* olivine-type beryllium aluminate: DFT-r2SCAN max. principal κ_L (300 K, BTE, r2SCAN) 34.45 W m⁻¹ K⁻¹
* Ge3Te4 (space group R-3m, No. 166), temperature: 300: r2SCAN+rVV10 (remark: without scattering by electrons; metallic, and in good metals electrons carry most of the heat; the lattice part leaves out scattering by electrons, so may be too high) max. principal κ_L (300 K, BTE, r2SCAN) 2.23 W m⁻¹ K⁻¹, direction-averaged phonon thermal conductivity of the isotopically pure crystal at room temperature from the Boltzmann transport equation with r2SCAN 1.70 W m⁻¹ K⁻¹, lattice thermal conductivity along the a axis at room temperature from the Boltzmann transport equation with r2SCAN 2.23 W m⁻¹ K⁻¹, lattice thermal conductivity along the b axis at room temperature (BTE, r2SCAN) 2.23 W m⁻¹ K⁻¹, lattice thermal conductivity κ_L in the c direction at room temperature from the phonon BTE with the r2SCAN functional 0.60 W m⁻¹ K⁻¹
* chalcopyrite CuGaTe2 (space group I-42d), temperature: 300: DFT-r2SCAN max. principal κ_L (300 K, BTE, r2SCAN) 11.85 W m⁻¹ K⁻¹, direction-averaged phonon thermal conductivity of the isotopically pure crystal at room temperature from the Boltzmann transport equation with r2SCAN 12.08 W m⁻¹ K⁻¹, four-phonon scattering fraction for heat-carrying modes at room temperature from the Boltzmann transport equation with r2SCAN 14.8 %, Λ at κ_cum/κ_L = 0.5 (r2SCAN phonon BTE, 300 K) 175.2 nm, lattice thermal conductivity along the a axis at room temperature from the Boltzmann transport equation with r2SCAN 11.83 W m⁻¹ K⁻¹, lattice thermal conductivity along the b axis at room temperature (BTE, r2SCAN) 11.83 W m⁻¹ K⁻¹; vs experiment: thermal conductivity 8 W/(m K) (polycrystal, 295 K, laser flash with Dulong-Petit heat capacity)
* STGS (space group P321, No. 150): DFT-r2SCAN max. principal κ_L (300 K, BTE, r2SCAN) 2.39 W m⁻¹ K⁻¹
* CdRh2O4 (space group Fd-3m): DFT-r2SCAN max. principal κ_L (300 K, BTE, r2SCAN) 25.14 W m⁻¹ K⁻¹, r2SCAN isotope effect P = (κ_pure − κ_nat)/κ_nat on the lattice thermal conductivity at room temperature 1.23 %
* chalcopyrite copper gallium diselenide, temperature: 300: DFT-r2SCAN max. principal κ_L (300 K, BTE, r2SCAN) 8.70 W m⁻¹ K⁻¹, direction-averaged phonon thermal conductivity of the isotopically pure crystal at room temperature from the Boltzmann transport equation with r2SCAN 8.37 W m⁻¹ K⁻¹, four-phonon scattering fraction for heat-carrying modes at room temperature from the Boltzmann transport equation with r2SCAN 15.3 %, Λ at κ_cum/κ_L = 0.5 (r2SCAN phonon BTE, 300 K) 293.2 nm, lattice thermal conductivity along the a axis at room temperature from the Boltzmann transport equation with r2SCAN 8.09 W m⁻¹ K⁻¹, lattice thermal conductivity along the b axis at room temperature (BTE, r2SCAN) 8.09 W m⁻¹ K⁻¹
* diamond cubic silicon (space group Fd-3m, No. 227), temperature: 300: DFT-r2SCAN max. principal κ_L (300 K, BTE, r2SCAN) 163.08 W m⁻¹ K⁻¹, direction-averaged phonon thermal conductivity of the isotopically pure crystal at room temperature from the Boltzmann transport equation with r2SCAN 173.07 W m⁻¹ K⁻¹, four-phonon scattering fraction for heat-carrying modes at room temperature from the Boltzmann transport equation with r2SCAN 7.0 %, Λ at κ_cum/κ_L = 0.5 (r2SCAN phonon BTE, 300 K) 466.7 nm, lattice thermal conductivity along the a axis at room temperature from the Boltzmann transport equation with r2SCAN 163.08 W m⁻¹ K⁻¹, lattice thermal conductivity along the b axis at room temperature (BTE, r2SCAN) 163.08 W m⁻¹ K⁻¹; vs experiment: thermal conductivity 1.57 W/(cm K) (diamond)
* Ag2CdSiTe4 (space group I-42m): DFT-r2SCAN max. principal κ_L (300 K, BTE, r2SCAN) 1.04 W m⁻¹ K⁻¹
* chalcopyrite cadmium silicon arsenide: DFT-r2SCAN max. principal κ_L (300 K, BTE, r2SCAN) 7.97 W m⁻¹ K⁻¹
* KErTe2 (space group R-3m, No. 166): DFT-r2SCAN max. principal κ_L (300 K, BTE, r2SCAN) 3.29 W m⁻¹ K⁻¹
* Ca4PdO6 (space group R-3c, No. 167): DFT-r2SCAN max. principal κ_L (300 K, BTE, r2SCAN) 5.45 W m⁻¹ K⁻¹
* corundum (alumina): DFT-r2SCAN max. principal κ_L (300 K, BTE, r2SCAN) 38.24 W m⁻¹ K⁻¹
* Cu2ZnGeSeS3 (space group Cm): DFT-r2SCAN max. principal κ_L (300 K, BTE, r2SCAN) 7.94 W m⁻¹ K⁻¹
* gallium(III) sulfide (space group P-3m1, No. 164): r2SCAN+rVV10 max. principal κ_L (300 K, BTE, r2SCAN) 6.17 W m⁻¹ K⁻¹
* BeCdGe2Sb4 (space group I-4): DFT-r2SCAN max. principal κ_L (300 K, BTE, r2SCAN) 12.79 W m⁻¹ K⁻¹
* MgBe2Te3 (space group Cc, No. 9): r2SCAN+rVV10 max. principal κ_L (300 K, BTE, r2SCAN) 15.99 W m⁻¹ K⁻¹
* In6WO12 (space group R-3, No. 148): DFT-r2SCAN max. principal κ_L (300 K, BTE, r2SCAN) 4.04 W m⁻¹ K⁻¹
* BaB2Se6 (space group Cmce, No. 64): DFT-r2SCAN max. principal κ_L (300 K, BTE, r2SCAN) 0.69 W m⁻¹ K⁻¹
* beryllium telluride (space group F-43m, No. 216), temperature: 300: DFT-r2SCAN max. principal κ_L (300 K, BTE, r2SCAN) 77.82 W m⁻¹ K⁻¹, direction-averaged phonon thermal conductivity of the isotopically pure crystal at room temperature from the Boltzmann transport equation with r2SCAN 154.04 W m⁻¹ K⁻¹, four-phonon scattering fraction for heat-carrying modes at room temperature from the Boltzmann transport equation with r2SCAN 10.1 %, Λ at κ_cum/κ_L = 0.5 (r2SCAN phonon BTE, 300 K) 164.0 nm, lattice thermal conductivity along the a axis at room temperature from the Boltzmann transport equation with r2SCAN 77.82 W m⁻¹ K⁻¹, lattice thermal conductivity along the b axis at room temperature (BTE, r2SCAN) 77.82 W m⁻¹ K⁻¹
* BaLa2O4 (space group Fd-3m): DFT-r2SCAN max. principal κ_L (300 K, BTE, r2SCAN) 7.05 W m⁻¹ K⁻¹
* Cd4ZnSe5 (space group R3m, No. 160): r2SCAN+rVV10 max. principal κ_L (300 K, BTE, r2SCAN) 4.35 W m⁻¹ K⁻¹
* YCuS2 (space group Pnma): DFT-r2SCAN max. principal κ_L (300 K, BTE, r2SCAN) 2.03 W m⁻¹ K⁻¹
* CuAl2AsSe2 (space group I-4m2, No. 119), temperature: 300, grain: 1: DFT-r2SCAN max. principal κ_L (300 K, BTE, r2SCAN) 10.00 W m⁻¹ K⁻¹, direction-averaged phonon thermal conductivity of the isotopically pure crystal at room temperature from the Boltzmann transport equation with r2SCAN 8.31 W m⁻¹ K⁻¹, four-phonon scattering fraction for heat-carrying modes at room temperature from the Boltzmann transport equation with r2SCAN 16.6 %, Λ at κ_cum/κ_L = 0.5 (r2SCAN phonon BTE, 300 K) 88.6 nm, lattice thermal conductivity along the a axis at room temperature from the Boltzmann transport equation with r2SCAN 10.00 W m⁻¹ K⁻¹, lattice thermal conductivity along the b axis at room temperature (BTE, r2SCAN) 10.00 W m⁻¹ K⁻¹
* MgCdSn2P4 (space group I-4, No. 82): r2SCAN+rVV10 max. principal κ_L (300 K, BTE, r2SCAN) 14.53 W m⁻¹ K⁻¹